{"formula": "Cl4Cs2F2Ge", "sg": "I4/mmm, No. 139", "case": "at 4 GPa", "xc": "PBEsol", "remark": "without LO-TO splitting", "top optical phonon [cm-1]": 547}
{"formula": "FeTa5", "sg": "Cmmm, No. 65", "xc": "r²SCAN", "density of states within about 0.2 eV of the Fermi level [states/eV per atom]": 0.748}
{"formula": "MgN2Ti3", "sg": "P63/mmc, No. 194", "xc": "HISS", "calculated band gap [eV]": 0.0}
{"formula": "cadmium monosulfide", "sg": "R3m, No. 160", "case": "+0.75% biaxial strain in the (0001) plane", "xc": "r²SCAN", "lowest optical phonon at the zone centre (negative if imaginary) [cm⁻¹]": 30.07}
{"formula": "Br2Se2Zr", "sg": "C2/m, No. 12", "xc": "r2SCAN+rVV10", "remark": "doubtful: it includes the strain energy of another functional's geometry", "energy of formation [eV/atom]": -1.4}
{"formula": "Hg2STe", "sg": "P3m1, No. 156", "case": "on the lattice of Cd2STe", "xc": "r2SCAN0", "remark": "doubtful: the k-mesh, or the interpolation on it, may be too coarse", "calculated smallest direct gap [eV]": 0.412}
{"formula": "Ag3LiO2", "sg": "Amm2, No. 38", "experiment": "Ag3LiO2 (Ibam): volume = 14.10 Å³/atom (diffraction)", "xc": "HSE06", "volume [Å³/atom]": 14}
{"formula": "SrMg7O8", "sg": "P3m1", "xc": "rigid-ion Morse (force field)", "remark": "without LO-TO splitting", "top optical phonon [cm-1]": 651}